Calculated properties

crystal	space group	system	theory	volume [Å3/atom]	measured
alpha-diplatinum silicide	-	biaxial ε∥ = +3.6%, (100) plane	r2SCAN+D3(BJ)-ATM+SOC	15.7	unstrained Pt2Si (I4/mmm): volume = 15.49 Å³/atom (diffraction)
Y2Pd5Si2	P4/mmm	-	PBEsol	16.7	-
Pd2PtNi9	P4/mmm	-	MACE-MPA-0 (machine-learned potential)	12.2	-
SrAuIn3	I4mm	-	PBEsol	25.7	-
SmAsSe	P4/nmm	-	SevenNet-0 (machine-learned potential)	23.7	-
Pd3Tl2SeS	R3m	-	MACE-MPA-0 (machine-learned potential)	21.7	-
V5Al4	I4/mmm	+1% biaxial strain in the (110) plane	PBEsol	14.2	-
W3Pt	Pm-3n	biaxial ε∥ = -1%, (001) plane	r2SCAN	15.5	-
NbV4Rh	F-43m	-	PET-MAD-S 1.6 (machine-learned potential)	14.1	-
MgTi3N	Pm-3m	-	PET-OMat-S (machine-learned potential)	14.8	-
L10 iron platinum	P4/mmm	-	SCAN	13.5	volume = 13.70 Å³/atom (diffraction)
W5MoN6	P3m1	-	HISS+SOC	11.4	-